* TaPd2 (space group Fmmm): HISS calculated band gap 0.0 eV
* AgIn5, (010) film, about 13 Å thick: LDA calculated band gap 0.0 eV
* HfZr3Se8 (space group R-3m), sheet, 3 layers: HSE06+D3 calculated band gap 1.0 eV
* ThCu2P2 (space group P-3m1): HSE12s calculated band gap 0.5 eV
* (110)-oriented Ti$_2$TaGe surface (space group P4/mmm), 7.0 Å thick film: r2SCAN+SOC calculated band gap 0.0 eV
* AlB2PAs2 (space group Imm2), (100) surface, 5.3 Å film: WC calculated band gap 0.0 eV
* Y$_4$CBi$_2$ (space group Fmmm): HSEsol+SOC calculated band gap 0.0 eV
* (11$\bar{2}$0)-oriented Mo$_2$GaC surface (space group R3m), 9.0 Å thick film: N12 calculated band gap 0.0 eV; vs measured: bulk Mo2GaC (P63/mmc): band gap 0 eV (a metal, no gap)
* AlB$_7$Sb$_8$ (space group Imm2): HSE calculated band gap 0.9 eV
* Rb$_2$AuCuTe$_2$, (100) slab, roughly 8 angstroms thick, using the ordered phase's crystallographic axes, outermost rubidium atoms replaced by thallium: HISS calculated band gap 1.1 eV
* (001)-oriented Gd$_2$SCl$_4$ surface (space group C2/c), 10.3 Å thick film: HISS calculated band gap 4.9 eV
* (101)-oriented Zr$_5$Ag surface (space group P4/mmm), 9.2 Å thick film: v2-sregTM calculated band gap 0.0 eV
* (001)-oriented Nb$_6$Mo$_5$Pt surface (space group Immm), 20.3 Å thick film: r2SCAN+D3(BJ) calculated band gap 0.0 eV
* HgZn2S3 (space group Fdd2), (010) surface, 5.9 Å film: GGA-PBEsol calculated band gap 1.8 eV
* (10$\bar{1}$0)-oriented Ti$_3$Co$_2$Au$_3$ surface (space group P$\bar{6}$2m), 17.6 Å thick film: LDA calculated band gap 0.0 eV
* Ni$_2$AuGa, (100) slab, ca. 9 Å thick, in the ordered crystal's own setting: HSE calculated band gap 0.0 eV